Calculated properties

Crystal	Symmetry	Theory	Remark	Result	measured
cubic chromium mononitride	-	PBE	not the ground state	Fermi-surface average of v<sub>F</sub> 2.138 10⁵ m/s; spin polarization ratio near the Fermi energy 71.81 %; largest single-site spin moment (m<sub>max</sub>) 2.317 μ_B	ordered moment = 2.4 μB (for Cr, in the orthorhombic phase below the Néel point, by neutron diffraction)
zinc germanium nitride	P-6m2, No. 187	rev-vdW-DF2	-	DOS within ~0.2 eV of E<sub>F</sub> 0.398 states/eV per atom; Fermi-surface average of v<sub>F</sub> 3.316 10⁵ m/s	-
cadmium indium selenide	I-42m, No. 121	PBEsol	-	calculated E<sub>g</sub>^dir 0.663 eV	CdIn2Se4 (α, P-42m): smallest direct gap = 1.64 eV (optical absorption)
Ga<sub>2</sub>InSb<sub>3</sub>	P3m1, No. 156	PET-OMat-S (machine-learned potential)	-	V/N 32.2 Å^3/atom	-